We ran DFT-HSE06 on BaAu₂ZnIn [F222] and found that its volume is 25.1 Å³ per atom.

We ran DFT-PBEsol on ordered Sc₀.₇₅In₀.₂₅N [Pmmm] and found that its volume is 11.5 Å³ per atom.

When LiZn₂InO₄ [I-42m] is calculated with DFT-PBEsol, the volume is 12.2 Å³ per atom.

We ran DFT-HSE06 on Sr2PtCuP2 [Amm2] and found that its volume is 21.4 Å³ per atom.

We ran HISS on AlTe (aluminum monotelluride) [I4/mcm] and found that its volume is 28.3 Å³ per atom.

In experiments on unstrained In2S3 (R-3c), the volume is 21.83 Å³/atom (diffraction). When In2S3 [R-3c] (-3% biaxial strain in the (11-20) plane) is calculated with MACE-MPA-0 (machine-learned potential), the volume is 22.0 Å³ per atom.

We ran DFT-PBEsol on In₅Al₂As₄Sb₃ [R3m] and found that its volume is 29.3 Å³ per atom.

When Ba₂Er₂O₅ [C2/m] (+0.75% biaxial strain in the (010) plane) is calculated with DFT-PBEsol, the volume is 16.8 Å³ per atom.

We ran r²SCAN+D3(BJ)-ATM on CsAcSeTe [R3m] (-0.8% uniaxial strain along [0001]) and found that its volume is 41.9 Å³ per atom.

When Ba2AsCl [R-3m] is calculated with DFT-PBEsol, the volume is 35.1 Å³ per atom.

When Y₂PBi [P4/nmm] is calculated with DFT-HSE06, the volume is 30.4 Å³ per atom.

When BaLaNi₂P₂ [P-3m1] is calculated with DFT-PBEsol, the volume is 19.9 Å³ per atom.